DFT results

formula	space group	system	observed	functional	remark	result
antifluorite Mg2Sn	-	constrained to the Mg2Pb lattice	unstrained Mg2Sn (Fm-3m): shear modulus = 34.2 GPa (Voigt average from measured stiffnesses), C11 = 82.4 GPa (300 K), C12 = 20.8 GPa, C44 = 36.6 GPa (sound velocities)	DFT-PBEsol	-	polycrystalline shear modulus in the Voigt-Reuss-Hill approximation 25.90 GPa; Young's modulus E in the Hill approximation 62.97 GPa; elastic modulus C11 67.02 GPa; elastic modulus C12 21.87 GPa; elastic modulus C44 28.38 GPa; Poisson's ratio from the Hill-averaged bulk and shear moduli 0.216
K2NbBiO6	Fm-3m	-	-	MACE-MPA-0 (machine-learned potential)	-	polycrystalline shear modulus in the Voigt-Reuss-Hill approximation 84.77 GPa; Young's modulus E in the Hill approximation 206.5 GPa
CoAg	P-6m2	-	-	PET-OMat-S (machine-learned potential)	-	polycrystalline shear modulus in the Voigt-Reuss-Hill approximation 43.22 GPa; Young's modulus E in the Hill approximation 116.2 GPa; elastic modulus C11 205.9 GPa; elastic modulus C12 119.3 GPa; elastic modulus C13 69.22 GPa; elastic modulus C33 203.1 GPa
ceria (CeO2)	Fm-3m	-	shear modulus = 82.7 GPa (cubic fluorite, ceramic, ultrasonic shear sound speed and XRD density), Young's modulus = 200 GPa (ceramic, 297 K), C11 = 403 GPa (fluorite, single crystal, 298 K), C12 = 105 GPa (Brillouin scattering), C44 = 60 GPa (Brillouin scattering)	PET-OMat-S (machine-learned potential)	-	polycrystalline shear modulus in the Voigt-Reuss-Hill approximation 70.93 GPa; Young's modulus E in the Hill approximation 187.3 GPa; elastic modulus C11 334.8 GPa; elastic modulus C12 93.36 GPa; elastic modulus C44 48.95 GPa
alpha-Sn	Fd-3m	-	C11 = 69 GPa (semiconducting form), C12 = 29.3 GPa (inelastic neutron scattering), C44 = 36.2 GPa (semiconducting form); Sn (I41/amd): shear modulus = 20.8 GPa (polycrystal, rolled), Poisson's ratio = 0.33 (293 K, annealed); Sn (tetragonal (white tin), I41/amd): Young's modulus = 53 GPa	GFN1-xTB (tight binding)	-	polycrystalline shear modulus in the Voigt-Reuss-Hill approximation 17.69 GPa; Young's modulus E in the Hill approximation 48.24 GPa; elastic modulus C11 74.46 GPa; elastic modulus C12 50.86 GPa; elastic modulus C44 23.21 GPa; Poisson's ratio from the Hill-averaged bulk and shear moduli 0.363
AgCu4As3S4	Pm	-	-	PET-OMAD-S (machine-learned potential)	-	polycrystalline shear modulus in the Voigt-Reuss-Hill approximation 18.76 GPa; Young's modulus E in the Hill approximation 51.57 GPa
LiTlF4	R-3m	-	-	SevenNet-0 (machine-learned potential)	-	polycrystalline shear modulus in the Voigt-Reuss-Hill approximation 13.80 GPa; Young's modulus E in the Hill approximation 38.39 GPa; elastic modulus C11 98.88 GPa; elastic modulus C12 61.38 GPa; elastic modulus C13 37.75 GPa; elastic modulus C33 73.26 GPa
TaTiW5Mo	R3m	-	-	PET-OMat-S (machine-learned potential)	-	polycrystalline shear modulus in the Voigt-Reuss-Hill approximation 83.97 GPa; Young's modulus E in the Hill approximation 226.5 GPa; elastic modulus C11 357.0 GPa; elastic modulus C12 191.3 GPa; elastic modulus C13 198.6 GPa; elastic modulus C33 351.6 GPa
ordered GeS0.5Se0.5	R-3m	-	-	SevenNet-0 (machine-learned potential)	-	polycrystalline shear modulus in the Voigt-Reuss-Hill approximation 32.45 GPa; Young's modulus E in the Hill approximation 81.88 GPa; elastic modulus C11 100.8 GPa; elastic modulus C12 24.41 GPa; elastic modulus C13 47.28 GPa; elastic modulus C33 75.90 GPa
ErS	Fm-3m	-	-	SevenNet-l3i5 (machine-learned potential)	not the ground state	polycrystalline shear modulus in the Voigt-Reuss-Hill approximation 33.43 GPa; Young's modulus E in the Hill approximation 90.38 GPa; elastic modulus C11 202.3 GPa; elastic modulus C12 51.25 GPa; elastic modulus C44 17.98 GPa; Poisson's ratio from the Hill-averaged bulk and shear moduli 0.352
HfBrCl	P4/nmm	-	-	PET-OMat-S (machine-learned potential)	-	polycrystalline shear modulus in the Voigt-Reuss-Hill approximation 59.12 GPa; Young's modulus E in the Hill approximation 142.1 GPa; elastic modulus C11 152.8 GPa; elastic modulus C12 55.11 GPa; elastic modulus C13 31.23 GPa; elastic modulus C33 172.7 GPa
cristobalite-type GeO2	P4_12_12	-	GeO2 (amorphous, vitreous): shear modulus = 18.9 GPa (77 K), Young's modulus = 43.3 GPa (298 K)	r²SCAN+SOC	-	polycrystalline shear modulus in the Voigt-Reuss-Hill approximation 25.80 GPa; Young's modulus E in the Hill approximation 54.54 GPa; elastic modulus C11 49.10 GPa; elastic modulus C12 2.36 GPa; elastic modulus C13 9.65 GPa
MnFe3	P2/m	-	-	MEAM (force field)	-	polycrystalline shear modulus in the Voigt-Reuss-Hill approximation 80.10 GPa; Young's modulus E in the Hill approximation 205.9 GPa; Poisson's ratio from the Hill-averaged bulk and shear moduli 0.285; isotropic aggregate V_P 5.853 km/s; v_t (polycrystal) 3.207 km/s; θ_D from elastic constants 466.8 K
Sn3Ge3As8	R3	-	-	SevenNet-l3i5 (machine-learned potential)	-	polycrystalline shear modulus in the Voigt-Reuss-Hill approximation 6.26 GPa; Young's modulus E in the Hill approximation 17.40 GPa; elastic modulus C11 38.44 GPa; elastic modulus C12 19.24 GPa; elastic modulus C13 18.81 GPa; elastic modulus C33 45.18 GPa
Sc2InN3	P4/mmm	-	-	DFT-PBEsol	-	polycrystalline shear modulus in the Voigt-Reuss-Hill approximation 132.7 GPa; Young's modulus E in the Hill approximation 325.9 GPa; elastic modulus C11 401.0 GPa; elastic modulus C12 86.21 GPa; elastic modulus C13 122.0 GPa
NaSbSe2	R-3m	-	-	DFT-PBEsol	-	polycrystalline shear modulus in the Voigt-Reuss-Hill approximation 23.12 GPa; Young's modulus E in the Hill approximation 58.05 GPa; elastic modulus C11 81.82 GPa; elastic modulus C12 23.56 GPa; elastic modulus C13 24.57 GPa